compound; space group; case; method; remark; ω_max(Γ) [1/cm]; observed
ordered Hg0.5Zn0.5S; R3m; -; DFT (PBEsol); without LO-TO splitting; 332; -
O8PbSnSrTi2; Cm; in the SrCaTi2SnO8 lattice; HSE06 hybrid DFT; without LO-TO splitting; 702; -
CMn2; P-3m1; -; MACE-MPA-0 (machine-learned potential); without LO-TO splitting; 540; -
MgNi2ScY; I-4m2; -; SevenNet-0 (machine-learned potential); without LO-TO splitting; 281; -
K2Se2Zn; Ibam; -; DFT (PBEsol); without LO-TO splitting; 224; -
ordered Sr0.5Ca1.5Zn; P4mm; -; DFT (PBEsol); without LO-TO splitting; 173; -
Ga2Al3N5; I4/mmm; -; DFT (PBEsol); without LO-TO splitting; 763; -
cinnabar-type CdTe; -; under uniaxial strain of -0.5% in the [1-100] direction; DFT (PBEsol); without LO-TO splitting; 170; unstrained CdTe (F-43m): highest zone-centre phonon 141 cm⁻¹ (Raman scattering)
Br4I2NbO2Ta; Cm; uniaxial [001] strain of +1.6%, laterally clamped; rVV10; without LO-TO splitting; 423; -
Zr3CuAu2Ga3Sn3; P-1; -3% biaxial strain in the (010) plane; PET-MAD-S 1.6 (machine-learned potential); without LO-TO splitting; 244; -
BaCu2Te2; I4/mmm; -; PET-OMat-S+D3(BJ) (machine-learned potential); without LO-TO splitting; 142; -
MoS2Se2W; P-6m2; -; HSE06+D3(BJ); without LO-TO splitting; 457; -
CO2; P42/mnm; 2 GPa; DFT-LDA; without LO-TO splitting; 2392; CO2 (alpha-CO2 (cubic), Pa-3): highest zone-centre phonon 2344 cm⁻¹ (film, 65 K, infrared transmission spectroscopy)
PdAl; P213; -1% biaxial strain in the (001) plane; r2SCAN meta-GGA; without LO-TO splitting; 351; -
CdLaMg4; P4/mmm; -; PET-OMAD-S (machine-learned potential); without LO-TO splitting; 235; -
Al3PtRu2; Cmmm; 4.5 GPa; HSE03; without LO-TO splitting; 365; -
Al4As2NP; P-42m; (001)-plane biaxial strain: +2%; GFN1-xTB (tight binding); without LO-TO splitting; 388; -
AlBi3Ga3P; Pmm2; -; r2SCAN meta-GGA; without LO-TO splitting; 345; -
Cd2Mg3Rh; P4/mmm; -; DFT (PBEsol); without LO-TO splitting; 337; -
ZrNiAl-type LaPdSn; -; under uniaxial strain of +1.5% in the [11-20] direction; r2SCAN meta-GGA; without LO-TO splitting; 166; -
CuN2P; I-42d; under uniaxial strain of +1.5% in the [110] direction; r2SCAN meta-GGA; without LO-TO splitting; 1025; -
Al2PtRu; Pmmm; -; HSE06 hybrid DFT; without LO-TO splitting; 425; -
ordered Sn0.5Ge0.2Si0.3; R3m; -; DFT (PBEsol); without LO-TO splitting; 355; -
Cl6HfLi2; P-31m; in the Li2HfBr6 lattice; HSE06+D3; without LO-TO splitting; 322; -